DFT results

According to DFT-PBEsol, AgIr2Rh3 (P3m1) (ε_[0001] = -1.5%, uniaxial) has an atomic volume of 14.1 A^3/atom. According to DFT (r2SCAN), MoOsTa2 (Fm-3m) has an atomic volume of 16.3 A^3/atom. At the DFT (r2SCAN) level, Ga2LaMgNi2 (P-3m1) shows an atomic volume of 18.0 A^3/atom. At the GAM level, F2FeO8P2V (P-1) shows an atomic volume of 12.2 A^3/atom. According to DFT (r2SCAN), CuNi3Pd2Sn2 (Pm) has an atomic volume of 14.0 A^3/atom. At the DFT (r2SCAN) level, LiNi2 (Imma) shows an atomic volume of 10.6 A^3/atom. Experimentally, unstrained Fe3Sn (P63/mmc) has a volume of 13.98 Å³/atom (diffraction). According to PET-OMat-S (machine-learned potential), Fe3Sn (P63/mmc) ((10-10) in-plane biaxial strain of +1%) has an atomic volume of 14.1 A^3/atom. According to PET-OMat-S (machine-learned potential), Ga3In3P2Sb4 (Cm) (-1.5% biaxial strain in the (001) plane) has an atomic volume of 29.1 A^3/atom. According to MACE-MPA-0 (machine-learned potential), Al3O2Sc9 (P-3m1) has an atomic volume of 18.5 A^3/atom. According to DFT (r2SCAN), MgPb2SnTe3S (Pm) has an atomic volume of 30.7 A^3/atom. In experiments on unstrained C7H7ClO4 (P-1), the volume is 10.36 Å³/atom (120 K, diffraction). At the PET-OMat-S+D3(BJ) (machine-learned potential) level, C7H7ClO4 (P-1) ((010) in-plane biaxial strain of +1.5%) shows an atomic volume of 10.3 A^3/atom. According to SevenNet-l3i5 (machine-learned potential), ordered Ge0.125Si0.875 (R-3m) has an atomic volume of 23.4 A^3/atom. At the optB86b-vdW level, NiAgCu2 (P2/m) shows an atomic volume of 12.8 A^3/atom. At the BEEF-vdW level, Ga3In2P4Sb (R3m) (ε_[11-20] = -1.5%, uniaxial) shows an atomic volume of 25.0 A^3/atom. According to hybrid DFT (HSE06), Al3As6Ga4InSb2 (Cm) has an atomic volume of 25.0 A^3/atom. According to r²SCAN+D3(BJ), phosphorus pentaiodide (P4/nmm) (at a pressure of 4 GPa) has an atomic volume of 33.5 A^3/atom. At the optB86b-vdW level, CaLi2Ga (Fm-3m) shows an atomic volume of 19.6 A^3/atom. According to HSE12, La2NiP (Pnma) has an atomic volume of 23.6 A^3/atom. At the DFT (r2SCAN) level, Ba2LuWO6 (P4/mmm) (+1% uniaxial strain along [100]) shows an atomic volume of 14.7 A^3/atom. At the GFN1-xTB (tight binding) level, CoNb6 (I4/mmm) (+0.75% uniaxial strain along [001]) shows an atomic volume of 17.3 A^3/atom. According to DFT (r2SCAN), AuCs3PRb2Sb (R3m) has an atomic volume of 39.9 A^3/atom. According to MACE-MPA-0 (machine-learned potential), Al3Co4Nb (I4/mmm) ((001) in-plane biaxial strain of +1%) has an atomic volume of 12.5 A^3/atom. At the r²SCAN+D3(BJ) level, TaTiSe4 (P2/m) shows an atomic volume of 22.0 A^3/atom. At the SevenNet-0 (machine-learned potential) level, As2CdNa4 (R-3m) shows an atomic volume of 29.2 A^3/atom.